{"compound": "indium gallium phosphide InGa2P3", "space_group": "I-4m2, tetragonal", "method": "PBEsol", "calculated electronic band gap [eV]": 1.1}
{"compound": "Al3PAs2", "space_group": "P3m1, trigonal", "system": "+2.4% biaxial strain in the (0001) plane, other dimensions held", "method": "HSE06", "calculated electronic band gap [eV]": 2.2}
{"compound": "strontium hafnium tin oxide Sr2HfSnO6", "space_group": "I4/m, tetragonal", "method": "PBEsol", "calculated electronic band gap [eV]": 3.8}
{"compound": "magnesium zinc oxide MgZn2O3", "space_group": "P63mc, hexagonal", "system": "on the lattice of CdZn2O3", "method": "PBE0@PBE", "calculated electronic band gap [eV]": 3.6, "expt.": "MgZn2O3 (alloy, P63mc): band gap 3.99 eV (film, optical transmission)"}
{"compound": "GaBNP", "space_group": "P3m1, trigonal", "method": "r2SCAN", "calculated electronic band gap [eV]": 0.7}
{"compound": "CsCl-type CsAu", "method": "r2SCAN", "calculated electronic band gap [eV]": 1.5, "expt.": "optical gap 2.6 eV (optical absorption)"}
{"compound": "ordered Na0.5Li0.5GaSe2", "space_group": "C2221, orthorhombic", "system": "+0.5% uniaxial strain along [010]", "method": "B3LYP", "calculated electronic band gap [eV]": 3.2}
{"compound": "vanadium silver oxide V2AgO4", "space_group": "I41/amd, tetragonal", "system": "spins alternating (001) planes", "method": "PBE", "calculated electronic band gap [eV]": 0.0}
{"compound": "ZrGeO4", "space_group": "P-421m, tetragonal", "method": "HSE06", "calculated electronic band gap [eV]": 4.0}
{"compound": "platinum germanide PtGe2", "space_group": "Pnnm, orthorhombic", "system": "-1% biaxial strain in the (100) plane", "method": "PBE", "calculated electronic band gap [eV]": 0.0, "expt.": "unstrained PtGe2 (Pnnm): band gap 0 eV (metallic, no gap)"}
{"compound": "In6AlBN2P6", "space_group": "Imm2, orthorhombic", "system": "+2.25% uniaxial strain along [010], other dimensions held", "method": "PBE", "calculated electronic band gap [eV]": 0.0}
{"compound": "Zr-Hf-Nb compound ZrHf2Nb", "space_group": "Pmm2, orthorhombic", "method": "r2SCAN", "calculated electronic band gap [eV]": 0.0}
{"compound": "SiSe2", "space_group": "P6222, hexagonal", "method": "HSE06@PBE", "calculated electronic band gap [eV]": 1.8, "expt.": "SiSe2 (phase not stated): band gap 2.4 eV"}
{"compound": "W-Ni-Al compound W3Ni2Al4", "space_group": "C222, orthorhombic", "system": "at 2.5 GPa", "method": "PBEsol", "calculated electronic band gap [eV]": 0.0}
{"compound": "ordered W0.5Mo0.5SeTe", "space_group": "P-6m2, hexagonal", "system": "+2.25% uniaxial strain along [1-100]", "method": "HSE06@PBE", "calculated electronic band gap [eV]": 1.0}
{"compound": "wurtzite AlSb", "method": "AM05", "calculated electronic band gap [eV]": 1.0, "expt.": "AlSb (phase not stated): band gap 1.6 eV (indirect, approximate absorption edge, optical absorption)"}
{"compound": "ordered W0.75Mo0.25O3", "space_group": "I4mm, tetragonal", "system": "-0.8% uniaxial strain along [001]", "method": "PBEsol", "calculated electronic band gap [eV]": 0.3}
{"compound": "ZrSn4S8Se2", "space_group": "P3m1, trigonal", "method": "HSE06", "calculated electronic band gap [eV]": 1.3}
{"compound": "lithium osmium tin oxide LiOsSn2O6", "space_group": "Fm-3m, cubic", "method": "PBEsol", "calculated electronic band gap [eV]": 0.0}
{"compound": "strontium platinum oxide Sr4PtO6", "space_group": "R-3c, rhombohedral", "system": "+2% uniaxial strain along [1-100]", "method": "HSE06@PBE", "calculated electronic band gap [eV]": 3.9}
{"compound": "ordered TiTa0.5Nb0.5Co4", "space_group": "R3m, rhombohedral", "system": "at 7.5 GPa", "method": "PBEsol", "calculated electronic band gap [eV]": 0.0}
{"compound": "LuScSi2O7", "space_group": "C2, monoclinic", "system": "on the lattice of YLuSi2O7", "method": "PBEsol", "calculated electronic band gap [eV]": 4.2}
{"compound": "MnP-type PtSi", "system": "-0.8% uniaxial strain along [001]", "method": "PBE", "calculated electronic band gap [eV]": 0.0, "expt.": "unstrained PtSi (B31, Pnma): band gap 0 eV (a metal, no gap)"}
{"compound": "WMo3S8", "space_group": "Pmm2", "method": "GLLB-SC", "calculated electronic band gap [eV]": 1.4}
{"compound": "aluminum indium oxide AlInO3", "space_group": "R3c, rhombohedral", "system": "on the lattice of ScInO3", "method": "WC", "calculated electronic band gap [eV]": 1.6}
{"compound": "ZrMoCN", "space_group": "P3m1, trigonal", "method": "WC", "calculated electronic band gap [eV]": 0.0}
{"compound": "ordered Ta0.5Nb0.5Ru3", "space_group": "P4/mmm, tetragonal", "system": "+1.2% shear strain between [001] and [110]", "method": "TPSS", "calculated electronic band gap [eV]": 0.0}
{"compound": "Zn2Ge3Pb3O8", "space_group": "P4mm, tetragonal", "method": "HSE06@PBE", "calculated electronic band gap [eV]": 1.8}
{"compound": "Pb2ZnSe2Te", "space_group": "Immm, orthorhombic", "method": "LDA", "calculated electronic band gap [eV]": 0.0}
{"compound": "ordered GeS0.5Se0.5", "space_group": "P21/m, monoclinic", "system": "-0.75% uniaxial strain along [010]", "method": "HSE06@PBE", "calculated electronic band gap [eV]": 1.4, "expt.": "unstrained GeS0.5Se0.5 (alloy, Pnma): band gap 1.38 eV (polarised absorption and photoreflectance)"}
{"compound": "Ru-Ni-Ag compound RuNiAg2", "space_group": "R3m, rhombohedral", "method": "PBE", "calculated electronic band gap [eV]": 0.0}
{"compound": "aphthitalite (K1.5Na0.5SO4)", "system": "at 7.5 GPa", "method": "PBE0@PBE", "calculated electronic band gap [eV]": 9.2}